DFT results

CoMo3 in Immm, +0.5% uniaxial strain along [001]; PBEsol; volume 14.2 Å³/atom
Cu4 Ti3 in I4/mmm, No. 139, +1% axial strain along [001] at fixed cross-section; EAM (force field) (remark: doubtful: it relaxed to a cell whose proportions differ from the given one's by over 8%); lowest optical phonon at the zone centre (negative if imaginary) 96.30 cm⁻¹
As4 Be1 Mg1 Si2 in I-4, No. 82; rSCAN; electron effective mass 0.38 m_e
TaZrN2 in P-62m; PET-OMAD-S (machine-learned potential) (remark: without LO-TO splitting); highest zone-center phonon 609 cm-1
C2 Ge1 N2 S2 in P-1, No. 2; optB88-vdW; electron effective mass 0.96 m_e
AuSBr in P-1; r²SCAN+D3(BJ); volume 25.2 Å³/atom
Br5 F1 Hf1 Rb2 in I4mm, No. 107; PBEsol (remark: doubtful); hole mass (harmonic mean over directions) 0.922 m_e
As1 In4 P1 Sb2 in I-4, No. 82; M06-SX; calculated band gap 0.56 eV
ZrSi2-type hafnium disilicide, pressure: 16 GPa; HSE06; lowest optical phonon at the zone centre (negative if imaginary) 137.4 cm⁻¹
Ba2 O6 Sc1 Sn1 in Fm-3m, No. 225; SevenNet-l3i5 (machine-learned potential); volume 14.9 Å³/atom
Cd4 S1 Se1 Te2 in Cm, No. 8; HSEsol; transverse speed of sound in a polycrystal 1.701 km/s; elastic Debye temperature 183.4 K
As1 Au3 Te4 in I-42m, No. 121; PBEsol; lowest optical phonon at the zone centre (negative if imaginary) 27.41 cm⁻¹
Ag1 Cu8 in I4/mmm, No. 139, under biaxial strain of +1.6% in the (001) plane; EAM (force field) (remark: without LO-TO splitting); highest zone-center phonon 256 cm-1
As4 Ga3 In1 in Pmm2, No. 25, under biaxial strain of +0.5% in the (010) plane; HSE06; calculated smallest direct gap 0.855 eV; energy relative to the unstrained cell 0.552 meV/atom; mean in-plane stress, positive in tension 0.723 GPa [measured: In0.25Ga0.75As (alloy, F-43m): band gap = 1.18 eV (film, strained on GaAs, optical measurement)]
Zr5Nb3Pd2 in Amm2; PBEsol; mean distance from Zr to its 14 nearest neighbours 3.150 Å
H5 K2 Na3 in C2/m, No. 12; HSE06; lowest optical phonon at the zone centre (negative if imaginary) 81.38 cm⁻¹
RuAsP in Pmn21; BEEF-vdW (remark: doubtful); hole mass (harmonic mean over directions) 0.316 m_e
ErScO2 in R-3m; SevenNet-l3i5 (machine-learned potential) (remark: without LO-TO splitting); highest zone-center phonon 553 cm-1
B2 Ga1 O6 Sr1 in R-3, No. 148, under biaxial strain of -1% in the (0001) plane; MVS; density of states within about 0.2 eV of the Fermi level 0.685 states/eV per atom
layered lithium cobaltate in R-3m, No. 166, uniaxial strain ε = +2.4% along [1-100]; PBEsol; volume 8.0 Å³/atom [measured: unstrained LiCoO2 (R-3m): volume = 8.06 Å³/atom (diffraction)]
Ba1 Cu1 Li1 Si1 in R3m, No. 160; PBEsol; calculated band gap 0.00 eV
tau-manganese aluminum; HSE03; calculated band gap 0.00 eV
Au4 Hf1 Sc1 in P4/mmm, No. 123; SOGGA; volume 17.6 Å³/atom
Ca1 Ga3 Ge1 in Cm, No. 8; PBEsol; resistivity at 300 K 36.9 μΩ cm
MgHfZrIn in P2/m; vdW-DF3-opt1 (remark: doubtful: it includes the strain energy of another functional's geometry); energy of mixing from MgZr2In and MgHf2In in the P4/mmm structure -3.360 meV/atom
La6 O1 S1 Te4 in C2/m, No. 12, pressure: 2 GPa; PET-MAD-S 1.6 (machine-learned potential); lowest optical phonon at the zone centre (negative if imaginary) 50.17 cm⁻¹
zirconium(IV) sulfide in P63mc, No. 186, uniaxial strain ε = +1.2% along [0001]; HSE06+D3; mean transverse strain -0.033 %
In4 N1 P3 in P-4m2, No. 115; r2SCAN; calculated band gap 0.24 eV
Ba3 La3 O9 Y1 in R3, No. 146; r2SCAN; electron effective mass 0.59 m_e
Al4 Cu1 Zn1 in I41/amd, No. 141; PBEsol; resistivity at 300 K 6.9 μΩ cm
stannite Cu2ZnSiTe4, uniaxial strain ε = -0.75% along [110]; B3LYP; calculated smallest direct gap 1.255 eV; energy relative to the unstrained cell 0.344 meV/atom; uniaxial stress, positive in tension -0.528 GPa [measured: unstrained Cu2ZnSiTe4 (stannite, I-42m): band gap = 1.47 eV (300 K, direct)]
Fe2 In1 Mn1 in Fm-3m, No. 225; LAK (remark: not the ground state); formation energy 0.31 eV/atom